Simulation summary

| formula | symmetry | system | theory | average volume per atom [Å^3/atom] | lab value |
|---|---|---|---|---|---|
| trigonal Ge7Si5 | P3m1 | +3% (10-10) biaxial strain | PBE | 23.4 | - |
| trigonal TiSn2SSe5 | P3m1 | uniaxially strained by +3% along [11-20] | LDA | 22.9 | - |
| trigonal lead metaantimonate | P-31m | - | PET-OMat-S (machine-learned potential) | 15.3 | volume = 14.49 Å³/atom (diffraction) |
| cubic BaSrHfSnO6 | F-43m | uniaxially strained by +1.5% along [110] | PET-OMat-S (machine-learned potential) | 14.5 | - |
| tetragonal Nb5Ge3 | I4/mcm | -4.5% (110) biaxial strain | PBE | 16.0 | - |
| pyrochlore lanthanum dititanate | - | - | CHGNet 0.3.0 (machine-learned potential) | 13.1 | La2Ti2O7 (P21): volume = 12.65 Å³/atom (diffraction) |
| cubic zirconium(IV) nitride | - | - | MACE-MPA-0 (machine-learned potential) | 11.1 | volume = 10.94 Å³/atom (diffraction) |
| wurtzite AlSb | P63mc | - | PBE | 30.1 | AlSb (F-43m): volume = 28.86 Å³/atom (diffraction) |
| rhombohedral scandium aluminate | R3c | - | PBE | 10.1 | ScAlO3 (Pnma): volume = 9.30 Å³/atom (283 K, diffraction) |
| orthorhombic LiC | Immm | -2.25% (100) biaxial strain | PET-OMAD-S (machine-learned potential) | 10.9 | unstrained LiC (Immm): volume = 11.99 Å³/atom (diffraction) |
| cristobalite silicon dioxide | P4_12_12 | - | PBEsol+D3 | 12.2 | volume = 14.35 Å³/atom (diffraction) |
| trigonal TiSiC2 | P3m1 | uniaxially strained by +1.5% along [1-100] | PBE | 11.9 | - |
| hexagonal InGaSe2 | P-6m2 | - | MACE-MPA-0+D3(BJ) (machine-learned potential) | 27.5 | - |
| orthorhombic InGaSeTe | Fmmm | - | PBEsol | 26.8 | - |
| orthorhombic SrCaPI | Pmm2 | pressurized to 3 GPa | PBE+D3(BJ) | 37.3 | - |
| rhombohedral InGa4N5 | R3m | - | GFN1-xTB (tight binding) | 13.7 | - |
| monoclinic TiCSi2O8 | C2 | - | PBE | 12.8 | - |
| monoclinic SnSi5Ge6 | Cm | uniaxially strained by +1.2% along [100] | GFN1-xTB (tight binding) | 23.9 | - |
| alpha-quartz GeO2 | P3221 | - | rigid-ion Morse (force field) | 16.6 | volume = 13.54 Å³/atom (298 K, diffraction) |
| LiInSe2 | Pna21 | -3% biaxial strain in the (010) plane | CHGNet 0.3.0 (machine-learned potential) | 26.9 | - |
| monoclinic HfTiSi2 | P2_1/m | +0.8% (001) biaxial strain | CHGNet 0.3.0 (machine-learned potential) | 16.2 | - |
| monoclinic AuScCl4 | C2/m | - | PET-MAD-S 1.6+D3(BJ) (machine-learned potential) | 24.9 | - |
| BiFe2AlO6 | R3 | - | PET-OMat-S (machine-learned potential) | 11.4 | - |
| tetragonal Cu2GaN2I | I-4m2 | - | PBE | 14.2 | - |